Calculated properties

PbHfCSn (space group P3m1)
functional: r²SCAN+rVV10
D(E) averaged from about 0.4 eV below to about 0.4 eV above EF: 0.371 states/eV per atom

PbHgSe2 (space group P3m1)
functional: r²SCAN
crystallographic density Dx: 6.838 g cm⁻³
mean NN distance: 2.746 Å
unit-cell parameter a: 4.373 Å
lattice constant c: 8.295 Å
average distance from the Se site to its first coordination shell: 2.772 Å

SnGeO2, sheet, -1.2% uniaxial strain along a shortest lattice vector
functional: r²SCAN
E_vac − E_VBM: 5.76 eV

GaAl4Sb5 (space group R3m)
functional: GGA-PBEsol
remark: without LO-TO splitting
highest optical phonon frequency at Γ: 325 1/cm

B1 zirconium monocarbide, +3% [001] uniaxial strain
functional: GGA-PBE
crystallographic density Dx: 6.435 g cm⁻³
mean NN distance: 2.343 Å
minimum first-shell distance around C: 2.343 Å
first-shell C bond distance (max.): 2.426 Å
avg. transverse strain εT: -0.513 %
experimental value: unstrained ZrC (Fm-3m): density 6730 kg/m³

YZnFeO4 (space group R3m)
functional: r²SCAN
net spin moment: 0.70 Bohr magnetons per atom

51R-silicon carbide (space group R3m, No. 160), ε_biax = +1% in the (0001) plane
functional: GGA-PBEsol
volume: 10.5 Å³/atom
experimental value: unstrained SiC (51-layer polytype, R3m): volume 10.34 Å³/atom (diffraction)

Cr₂N₃W (space group P6̄m2, No. 187)
functional: PET-OMat-S (machine-learned potential)
volume: 9.0 Å³/atom

MnB2 (space group P6/mmm), -3.6% biaxial strain in the (11-20) plane
functional: r²SCAN
remark: not the ground state; doubtful
E(ε) − E(0): 21.19 meV per atom
mean in-plane stress σ∥ (positive = tensile): -12.08 GPa

tetradymite-type Sb₂SeTe₂ (space group R3̄m, No. 166), ε_biax = +1.5% in the (0001) plane
functional: PET-OMat-S+D3(BJ) (machine-learned potential)
lowest Γ-point phonon frequency excluding acoustic modes (imaginary reported as negative): 51.73 1/cm

HfSSe₃Sn, freestanding sheet, in-plane εxx = εyy = +1.5%
functional: HSE
theoretical energy gap: 0.18 eV

C₃SiSn₄ (space group Pmm2, No. 25), pressurized to 0.5 GPa
functional: rVV10
theoretical energy gap: 0.00 eV

AuPd (space group R3̄m, No. 166), ε_biax = +0.5% in the (0001) plane
functional: PW91
D(E) averaged from about 0.2 eV below to about 0.2 eV above EF: 0.628 states/eV per atom
mean magnitude of the group velocity on the Fermi surface: 5.204 10⁵ m/s

ordered Sc₀.₅In₀.₂₅Al₀.₂₅N (space group Pmmm, No. 47), pressurized to 5 GPa
functional: GGA-PBEsol
remark: doubtful
lowest Γ-point phonon frequency excluding acoustic modes (imaginary reported as negative): 98.90 1/cm
ε∞ (isotropic average): 10.23
directionally averaged long-wavelength refractive index: 3.199

Mo₂TaW (space group P2/m, No. 10), ε_biax = -1% in the (001) plane
functional: r²SCAN
first-shell Mo bond distance (max.): 2.803 Å
lattice strain perpendicular to the (001) planes: 0.936 %

ordered PbHgS₁.₇₅Se₀.₂₅ (space group Cm, No. 8), cell parameters taken from Pb₄Cd₄S₇Se
functional: GGA-PBEsol
theoretical lowest direct band-gap energy E_dir: 1.067 eV